Crystal  Symmetry  Case  Functional  Calculated minimum vertical band gap [eV]  measured
thortveitite (Sc2Si2O7)  C2/m  (110) surface, 15.2 Å film  DFT (PBE)  4.212  -
β-Ga2O3  C2/m  -  HSE06@PBE  4.100  smallest direct gap = 4.9 eV (β, ARPES)
Mg2ZnO3  Immm  (001) surface, 18.1 Å film  PBE+D3(BJ)  1.496  -
TiSiN2O  Cc  -  DFT (PBEsol)  2.512  -
rhombohedral ordered Sn0.5Ge0.5  R-3m  (11-20) face, H-capped slab of thickness 8.5 Å  BLYP  0.519  -
monoclinic MgSiO3  C2/m  (001) face, 11.1 Å thick layer  DFT (PBE)  2.569  bulk MgSiO3 (enstatite, Pbca): band gap = 8.8 eV (300 K, normal-incidence specular reflectance)
trigonal GeSi2  P3m1  -  HSEsol  1.779  -
chalcopyrite LiInSe2  I-42d  (110) surface, 6.3 Å film  HSE06@PBE  2.741  bulk LiInSe2 (Pna21): band gap = 2.86 eV
rhombohedral CdZnSeTe  R3m  (11-20) face, 12.7 Å thick layer  PBE0+D3(BJ)-ATM  2.688  -
β-Ge3N4  -  -  DFT (PBE)  2.026  -
pyrite-type PtP2  Pa-3  -  DFT (PBE)  1.570  -
tetragonal YSc2InN4  I-4m2  (100) face, 11.5 Å thick layer  DFT (PBEsol)  1.003  -
monoclinic HfSSe  Cm  -  DFT (PBE)  0.832  -
orthorhombic Ta2O5  Cmmm  (100) face, 5.8 Å thick layer  DFT (PBE)  2.806  bulk Ta2O5 (Amm2): band gap = 4.0 eV (powder, diffuse reflectance)
monoclinic In2GaAlP4  Cm  (010) face, 10.0 Å thick layer  DFT (PBEsol)  1.377  -
In2CTe  R3m  (11-20) surface, 7.9 Å film  DFT (PBE)  0.764  -